DFT results

GGA-PBE run on SnPb3Ge4 (tin lead germanide) (space group Pmm2, no. 25) finished: density of states within about 0.2 eV of the Fermi level = 0.149 states/eV per atom
GGA-PBEsol run on PbZnTe2 (lead zinc telluride) (space group R-3m, no. 166) finished: density of states within about 0.2 eV of the Fermi level = 0.207 states/eV per atom, mean Fermi velocity = 6.067 10⁵ m/s
vdW-DF-cx run on Ti2GeSi3 (space group C2), -4.5% biaxial strain in the (001) plane, other dimensions held finished: density of states within about 0.2 eV of the Fermi level = 0.358 states/eV per atom
PBEsol+SOC run on α-Sn (space group Fd-3m), at 1 GPa finished: density of states within about 0.2 eV of the Fermi level = 0.074 states/eV per atom
GGA-PBEsol run on Co4HfVSi4 (space group Cmmm) finished: density of states within about 0.2 eV of the Fermi level = 0.609 states/eV per atom, spin polarisation near the Fermi level = 11.31 %, largest spin moment on one atom = 0.867 μB
LDA run on GaInAsSb (space group P3m1, no. 156), -2.4% biaxial strain in the (0001) plane finished: density of states within about 0.2 eV of the Fermi level = 0.156 states/eV per atom, mean Fermi velocity = 3.475 10⁵ m/s
SCAN run on La2FeAlO6 (lanthanum iron aluminum oxide) (space group Fm-3m, no. 225) finished: density of states within about 0.2 eV of the Fermi level = 0.470 states/eV per atom, spin polarisation near the Fermi level = -100 %, largest spin moment on one atom = 0.851 μB
rSCAN run on simple cubic Bi (space group Pm-3m) finished: density of states within about 0.2 eV of the Fermi level = 0.541 states/eV per atom
r²SCAN run on IrWO5 (iridium tungsten oxide) (space group Amm2, no. 38) finished: density of states within about 0.2 eV of the Fermi level = 0.234 states/eV per atom
PW91 run on PbSn (space group R-3m), +1.5% biaxial strain in the (10-10) plane finished: density of states within about 0.2 eV of the Fermi level = 0.552 states/eV per atom, mean Fermi velocity = 12.46 10⁵ m/s
GGA-PBE run on B2 CuY finished: density of states within about 0.2 eV of the Fermi level = 0.597 states/eV per atom, mean Fermi velocity = 5.740 10⁵ m/s
r²SCAN run on KLaRu2O6 (potassium lanthanum ruthenium oxide) (space group I-42m, no. 121), +1.5% biaxial strain in the (001) plane, other dimensions held finished: density of states within about 0.2 eV of the Fermi level = 0.299 states/eV per atom, spin polarisation near the Fermi level = -89.45 %, largest spin moment on one atom = 1.408 μB, energy relative to the unstrained cell = 6.646 meV/atom, mean in-plane stress, positive in tension = 5.956 GPa
GGA-PBEsol run on LaHg2 (space group P6/mmm) finished: density of states within about 0.2 eV of the Fermi level = 0.694 states/eV per atom, mean Fermi velocity = 5.552 10⁵ m/s, melting point = 1191 K [lab value: melting point 1316 K (thermal analysis)]
r²SCAN+rVV10 run on Cu-Zr compound CuZr2 (space group C2/m, no. 12), -3.6% biaxial strain in the (010) plane, other dimensions held finished: density of states within about 0.2 eV of the Fermi level = 0.891 states/eV per atom
GGA-PBE run on Hf-Co-Bi compound Hf6CoBi2 (space group P-62m, no. 189), +1.5% biaxial strain in the (0001) plane finished: density of states within about 0.2 eV of the Fermi level = 0.649 states/eV per atom, energy relative to the unstrained cell = 5.951 meV/atom, mean in-plane stress, positive in tension = 3.033 GPa
r²SCAN+rVV10 run on TaPbS2 (tantalum lead sulfide) (space group P6_3/mmc, no. 194) (remark: doubtful) finished: density of states within about 0.2 eV of the Fermi level = 0.356 states/eV per atom
GGA-PBEsol run on AuGaS2 (space group P4/nmm) (remark: doubtful) finished: density of states within about 0.2 eV of the Fermi level = 0.239 states/eV per atom
GGA-PBE run on InLiO (indium lithium oxide) (space group P4/mmm, no. 123), -1.6% biaxial strain in the (110) plane finished: density of states within about 0.2 eV of the Fermi level = 0.141 states/eV per atom
TPSS run on CaZrAs2 (space group R-3m) finished: density of states within about 0.2 eV of the Fermi level = 0.163 states/eV per atom, mean Fermi velocity = 5.917 10⁵ m/s
LDA run on WGe (tungsten germanide) (space group Pmma, no. 51) finished: density of states within about 0.2 eV of the Fermi level = 0.924 states/eV per atom
r²SCAN run on YMoSe3 (yttrium molybdenum selenide) (space group P3m1, no. 156), +3.6% biaxial strain in the (0001) plane, other dimensions held finished: density of states within about 0.2 eV of the Fermi level = 0.333 states/eV per atom, spin polarisation near the Fermi level = -12.67 %, largest spin moment on one atom = 1.947 μB
r²SCAN run on Fe-Co-Pt-Ni compound Fe4CoPtNi2 (space group P4/mmm, no. 123) finished: density of states within about 0.2 eV of the Fermi level = 0.796 states/eV per atom, spin polarisation near the Fermi level = -68.59 %, largest spin moment on one atom = 3.088 μB
GGA-PBEsol run on K2PtCl6-type WRb2Cl6, -1% biaxial strain in the (111) plane finished: density of states within about 0.2 eV of the Fermi level = 1.115 states/eV per atom, energy relative to the unstrained cell = 0.943 meV/atom, mean in-plane stress, positive in tension = -0.364 GPa
r²SCAN run on TaCuS2 (tantalum copper sulfide) (space group P6_3mc, no. 186), +3% biaxial strain in the (0001) plane, other dimensions held (remark: doubtful) finished: density of states within about 0.2 eV of the Fermi level = 0.028 states/eV per atom
LDA run on ZrWGe (space group P3m1) finished: density of states within about 0.2 eV of the Fermi level = 0.546 states/eV per atom, mean Fermi velocity = 3.674 10⁵ m/s
r²SCAN run on AgSn (space group P4/mmm) finished: density of states within about 0.2 eV of the Fermi level = 0.344 states/eV per atom, mean Fermi velocity = 12.47 10⁵ m/s
r²SCAN run on Ti-Ta-Al compound TiTaAl4 (space group Amm2, no. 38), -3% uniaxial strain along [010] finished: density of states within about 0.2 eV of the Fermi level = 0.393 states/eV per atom
GGA-PBE run on WN (tungsten nitride) (space group P6_3/mmc, no. 194) finished: density of states within about 0.2 eV of the Fermi level = 0.316 states/eV per atom, energy relative to the P63mc structure = -1.68 meV/atom
r²SCAN run on NbNBr, two-dimensional (2D) nanosheet finished: density of states within about 0.2 eV of the Fermi level = 1.371 states/eV per atom
revTPSS run on hexagonal FeSe (space group P6_3/mmc, no. 194), +0.75% biaxial strain in the (0001) plane finished: density of states within about 0.2 eV of the Fermi level = 0.971 states/eV per atom, mean Fermi velocity = 3.258 10⁵ m/s, spin polarisation near the Fermi level = -41.75 %, largest spin moment on one atom = 2.478 μB
r²SCAN run on Rb2ZnPtCl6 (rubidium zinc platinum chloride) (space group P-3m1, no. 164) (remark: doubtful: a missing or small moment may come from starting with too little spin, or none) finished: density of states within about 0.2 eV of the Fermi level = 0.767 states/eV per atom
GGA-PBEsol run on Ir-Pt compound Ir7Pt (space group Cmmm, no. 65), +2.4% biaxial strain in the (010) plane finished: density of states within about 0.2 eV of the Fermi level = 1.079 states/eV per atom, energy relative to the unstrained cell = 30.02 meV/atom, mean in-plane stress, positive in tension = 13.50 GPa